First-principles data

DFT-PBE predicts that hexagonal CdTe has an average volume per atom of 36 Å3/atom. When CdTe (F-43m) is measured, the volume is 34.01 Å³/atom (diffraction).
CHGNet 0.3.0 (machine-learned potential) gives SrAl2TiO6 [R32] (at 12 GPa) an average volume per atom of 10 Å3/atom.
DFT-PBEsol gives ordered SnS1.25Se0.75 [Cm] (-2.4% uniaxial strain along [010]) an average volume per atom of 24 Å3/atom.
WC gives body-centered cubic Nb an elastic stiffness c44 of 15.57 GPa, a Hill-averaged Poisson ratio of 0.428, a polycrystalline longitudinal elastic wave velocity vl of 4.983 km/s, a transverse acoustic velocity vT in polycrystalline form of 1.772 km/s and a Debye temperature ΘD from the average sound velocity of 230.7 K. In experiments on it, the C44 is 28.7 GPa (single crystal, 300 K), the Poisson's ratio is 0.38 (annealed), the longitudinal speed of sound is 4.92 km/s (polycrystal, 293 K), the transverse speed of sound is 2.1 km/s (polycrystal, 293 K) and the Debye temperature is 268 K (from elastic constants, derived from measured elastic constants by VRH averaging).
DFT (LDA) gives wurtzite BN (+3% uniaxial strain along [0001]) a harmonic average of the effective mass of holes over crystal directions of 0.737 m₀, a strain energy per atom of 16.25 meV per atom and a uniaxial stress (tension positive) of 29.20 GPa.
SevenNet-0 (machine-learned potential) gives GeSn2N4 [R3m] a lowest Γ-point phonon frequency excluding acoustic modes (imaginary reported as negative) of 84.93 1/cm.
PET-OMat-S (machine-learned potential) predicts that TaVN2 [Imm2] (remark: without LO-TO splitting) has a highest phonon wavenumber at q = 0 (without LO–TO splitting) of 649 1/cm.
HSE06@PBE gives ordered Mg0.25Cd0.75O [P3m1] (+0.5% uniaxial strain along [0001]) a calculated band gap Eg of 1.4 eV.
SevenNet-l3i5+D3(BJ) (machine-learned potential) predicts that YTaBr7F [P1] has a formation energy of -1.7 eV atom⁻¹.
DFT-PBE gives BaPbTi2O6 [Amm2] (+1.5% biaxial strain in the (001) plane, other dimensions held) an electron band mass of 0.94 m₀.
DFT (r2SCAN) predicts that ferberite (FeWO4) [P2/c] (no spin) (remark: doubtful: the average over energy may be far from the value at the Fermi level itself, and can even change the other way) has a DOS near EF (about ±0.4 eV) of 0.379 states/eV per atom.
LDA+U gives ordered Ba0.5Sr0.5TiO3 [Pm] an electron band mass of 0.77 m₀.
WC predicts that ordered Sc0.5In0.5N [P4/mmm] has an electron band mass of 0.12 m₀.
revTPSS gives W2RuIrO8 [Cmm2] (remark: doubtful) a DOS near EF (about ±0.4 eV) of 0.330 states/eV per atom.
DFT (r2SCAN) gives Pt2Si [I4/mmm] an average volume per atom of 15 Å3/atom. In the lab, Pt2Si (I4/mmm) shows a volume of 15.49 Å³/atom (diffraction).
DFT-PBE gives Si6GeSn5 [P3m1] a lattice parameter a of 4.215 angstrom, a c lattice constant of 20.92 angstrom, a ρ of 4.305 g cm⁻³, an avg. NN distance rNN of 2.503 angstrom, a shortest Sn–neighbor distance in the first coordination shell of 2.600 angstrom and a d_max from Sn to its first coordination shell of 2.866 angstrom.